Calculated properties

| Compound | Space group | Functional | Remark | Calculated energy gap [eV] | experimental value |
|---|---|---|---|---|---|
| ZnLi₂SiSe₄ | I4̄ | r2SCANh | - | 3.89 | - |
| LiNbO3-type magnesium titanate | R3c | DD-RSH-CAM | - | 6.45 | MgTiO3 (geikielite, R-3): band gap 3.7 eV |
| lithium magnesium germanate | Pmn2₁ | r2SCAN | - | 4.64 | band gap 5.47 eV (orthorhombic Pmn2_1, powder, 300 K, diffuse reflectance spectroscopy) |
| US₂O₉ | P1̄ | DD-r2SCANH with spin-orbit coupling | - | 6.76 | - |
| ScY₃O₆ | R3̄ | HSE06 | - | 6.22 | - |
| CaFe3O5 | Cmcm | HSE06 | - | 0.49 | - |
| Al₂BiLaO₆ | Imm2 | DD-r2SCANH with spin-orbit coupling | - | 4.87 | - |
| BiScTe3 | R3m | HSE06 | without spin-orbit coupling | 1.29 | - |